DFT results

Formula  Space group  Case  Functional  Remark  Result  experiment
AgCuHfSe3  Cmcm, #63  -  PBEsol  -  formation energy from the elements -0.7 eV per atom  -
CdY2PbO6  R3, #146  -  r2SCAN+rVV10  -  effective mass of electrons 0.45 mₑ  -
TaW6  R-3m, #166  -  GFN1-xTB (tight binding)  -  lowest ω_opt(Γ) (< 0 if imaginary) 126.4 cm⁻¹  -
Zr3Co  Cmcm, #63  -  PET-OMAD-S (machine-learned potential)  without LO-TO splitting  ω_max(Γ) 212 cm⁻¹  -
CuAl2-type diiron boride  -  pressurized to 4 GPa  r2SCAN  -  volume per atom 9 Å^3/atom  Fe2B (I4/mcm) at ambient pressure: volume = 9.24 Å³/atom (diffraction)
Ba2CoAgC  P4/mmm, #123  pressurized to 6 GPa  r2SCAN  -  near-Fermi-level density of states (DOS, window half-width ≈ 0.2 eV) 0.522 states/eV per atom  -
Rh4AgLi  Pmmm, #47  strained +3.6% in shear between [010] and [001]  PBEsol  without LO-TO splitting  ω_max(Γ) 534 cm⁻¹  -
CsKPb2O3  C2, #5  -  HSE06  -  formation energy from the elements -1.2 eV per atom  -
NbW3Mo2C3  P3m1, #156  -  r2SCAN  -  formation energy from the elements -0.1 eV per atom  -
Co2CdGe2  P-3m1, #164  -  PBEsol  without LO-TO splitting  ω_max(Γ) 316 cm⁻¹  -
RuRh2Al3  P4/mmm, #123  cell parameters taken from RuCo2Al3  PBEsol  -  near-Fermi-level density of states (DOS, window half-width ≈ 0.2 eV) 0.239 states/eV per atom; polarization-averaged intraband plasma energy 5.258 eV; ab-plane unscreened plasma frequency 5.421 eV; free-carrier plasma energy in the c direction 4.916 eV; direction-averaged ρλ 14.21 10⁻¹⁶ Ω m²; basal-plane resistivity scaling figure of merit (ρ0λ) 12.93 10⁻¹⁶ Ω m²  -
C2GeSi2  R-3m, #166  -  PBEsol  -  volume per atom 13 Å^3/atom  -
SrMgGa4  P6/mmm, #191  -  PBEsol  -  electrical resistivity at 300 K 21 μΩ-cm  -
V6IrAl  Pm-3  -  r2SCAN  -  formation energy from the elements -0.4 eV per atom  -
3C-silicon carbide  F-43m, #216  biaxially strained by +3% in the (111) plane  PET-OMat-S (machine-learned potential)  -  energy relative to the unstrained structure 30.36 meV per atom; average in-plane normal stress (+ tensile, − compressive) 14.56 GPa  -
MgPb2SnTe4  P2/m, #10  -  PBEsol  -  formation energy from the elements -0.5 eV per atom  -
ScCuS2  P3m1, #156  -  PET-MAD-S 1.6 (machine-learned potential)  -  formation energy from the elements -1.5 eV per atom  -
wurtzite gallium phosphide  P6_3mc, #186  pressurized to 1 GPa  r2SCAN  -  ε(0) 11  GaP (cubic, F-43m) at ambient pressure: static permittivity = 11.1
MgLaCu2Ge2  P-3m1, #164  -  WC  -  calculated bandgap 0.0 eV  -
YScCTe  P6_3mc, #186  -  HSE06  -  calculated bandgap 0.0 eV  -
HfAu2Al  P63/mmc  -  rev-vdW-DF2  -  near-Fermi-level density of states (DOS, window half-width ≈ 0.2 eV) 0.464 states/eV per atom  -
PtNi2Al  I-4m2, #119  -  r2SCAN+SOC  -  calculated bandgap 0.0 eV  -
Cs3F2Cl  P-3m1  -  MS1  doubtful  harmonic average of the effective mass of holes over crystal directions 4.518 mₑ  -
LuScB2O6  R-3, #148  uniaxial strain ε = -1% along [0001]  PET-OMat-S (machine-learned potential)  -  volume per atom 11 Å^3/atom  -
BaHCl2  P2/m, #10  -  PBEsol  -  mean clamped-ion dielectric constant 3.149; isotropically averaged refractive index n(λ → ∞) 1.774  -
La2Ag4ZnIn3  Amm2, #38  -  PBEsol  -  lowest ω_opt(Γ) (< 0 if imaginary) 17.45 cm⁻¹  -
Zn3Al  Pm-3m  -  r2SCAN  -  near-Fermi-level density of states (DOS, window half-width ≈ 0.2 eV) 0.284 states/eV per atom; average Fermi velocity 14.01 10⁵ m/s; polarization-averaged intraband plasma energy 11.55 eV; direction-averaged ρλ 6.143 10⁻¹⁶ Ω m²  -
delafossite AgAlO2  R-3m  +1.5% shear strain between [0001] and [11-20]  PBEsol  -  lowest ω_opt(Γ) (< 0 if imaginary) 99.47 cm⁻¹; mean clamped-ion dielectric constant 6.018; isotropically averaged refractive index n(λ → ∞) 2.453  -
KLiSnS2  C2/m  at 2 GPa  PBEsol  -  volume per atom 23 Å^3/atom  -
CuPtAgAl  F-43m, #216  -  HSE06  without LO-TO splitting  ω_max(Γ) 226 cm⁻¹  -
BaCu3O4  Cmmm  +1.5% uniaxial strain along [001]  sX-LDA  doubtful  calculated bandgap 3.0 eV  -
Al2PSb  P3m1, #156  -  PBEsol+D3  -  calculated min. direct gap 0.330 eV  -